Computed values

- ScV2B6 (P6/mmm), ordered, space group P6/mmm, 42% unlike pairs: AM05 energy of formation -0.85 eV/atom
- MgPt4PdSb (P4/mmm): HSE06 hybrid DFT (remark: doubtful: it includes the strain energy of another functional's geometry) energy of formation -0.66 eV/atom
- Mg3In2Sn3 (Immm): SG4 energy of formation -0.15 eV/atom
- Zr2PtNi3In2 (P-4m2): HSE06 hybrid DFT energy of formation -0.60 eV/atom
- ordered FrPtBr1.5Cl1.5 (R-3m): r2SCAN meta-GGA energy of formation -1.08 eV/atom
- CrFe2ZnN (P4/mmm): DFT (PBEsol) energy of formation -0.23 eV/atom
- Zr2AgGa3 (R-3m): PET-OMat-S (machine-learned potential) energy of formation -0.41 eV/atom
- Ba3SSe2 (Immm): DFT (PBEsol) energy of formation -2.08 eV/atom
- Zn4P (Pm-3m): DFT (PBEsol) energy of formation 0.47 eV/atom
- Ag8Al (I4/mmm): vdW-DF2 energy of formation 0.00 eV/atom
- Cd4AsSe2I (Aem2): revTPSS (remark: doubtful: it includes the strain energy of another functional's geometry) energy of formation -0.37 eV/atom
- Mo3Ir2Cu3 (R32): vdW-DF2 (remark: doubtful: it includes the strain energy of another functional's geometry) energy of formation 0.18 eV/atom
- MgMnZn (P4/nmm): DFT (PBEsol) energy of formation 0.04 eV/atom
- Cu3AsS4 (Pc): rMS-RPBEl (remark: doubtful: it includes the strain energy of another functional's geometry) energy of formation -0.01 eV/atom; vs measured: Cu3AsS4 (Pmn21): formation enthalpy = -172.2 kJ/mol (powder, 298 K, EMF)
- NiTa2F12 (P-1): r2SCAN meta-GGA (remark: doubtful: it includes the strain energy of another functional's geometry) energy of formation -3.25 eV/atom
- In2ScAlO6 (C2/m): HSE06 hybrid DFT energy of formation -2.41 eV/atom
- CsGa6 (Pm-3m): r2SCAN meta-GGA energy of formation -0.07 eV/atom
- Ti5Cu6Al (Immm): MACE-MPA-0 (machine-learned potential) energy of formation -0.11 eV/atom
- SrCu2GeSe4 (I-42m): DFT (PBEsol) energy of formation -0.63 eV/atom
- YTlSe2 (R-3m): DFT (PBEsol) energy of formation -1.37 eV/atom
- Nb4WB6 (Cmmm): RPA@PBEsol (remark: doubtful: it includes the strain energy of another functional's geometry) energy of formation -0.67 eV/atom
- Au8In (I4/mmm): HSE06 hybrid DFT (remark: doubtful: it includes the strain energy of another functional's geometry) energy of formation -0.07 eV/atom
- Sr4Bi2S (I4/mmm): DFT (PBEsol) energy of formation -1.23 eV/atom
- VMo2PtTe8 (P2/m): MACE-MPA-0 (machine-learned potential) (remark: doubtful: it includes the strain energy of another functional's geometry) energy of formation -0.19 eV/atom